DFT results

Fe$_7$Co [Im$\bar{3}$m, no. 229], +2% equibiaxial strain in (001); r²SCAN; density 7.971 g/cm³; mean distance to the nearest neighbour 2.479 Å; shortest distance from Fe to its first shell of neighbours 2.479 Å; longest distance from Fe to its first shell of neighbours 2.479 Å; strain normal to the (001) plane -2.584 %
RhCo$_3$ [P$\bar{6}$m2, no. 187], +3.6% [0001] uniaxial strain, lateral dimensions fixed; PET-OMat-S (machine-learned potential); energy relative to the unstrained cell 16.07 meV/atom; uniaxial stress, positive in tension 11.75 GPa
TaWC$_2$ [P3m1, no. 156], -1.2% uniaxial strain parallel to [1$\bar{1}$00]; r²SCAN; volume 13.3 Å³ per atom
tetragonal MgF$_2$; r2SCAN+D3(BJ) (remark: without LO-TO splitting); top optical phonon 525 cm⁻¹ [experimental value: highest zone-centre phonon = 511.2 cm⁻¹ (rutile, single crystal, 300 K, Raman spectroscopy)]